{"formula": "LaPO4", "sg": "Pnma", "xc": "DFT-r2SCAN", "energy of formation [eV/atom]": -3.24, "experiment": "LaPO4 (P21/c): formation enthalpy = -1994 kJ/mol (powder, 298 K, oxide melt solution calorimetry)"}
{"formula": "Ba2AuBi3", "sg": "Pmm2", "xc": "r2SCAN+rVV10", "energy of formation [eV/atom]": -0.77}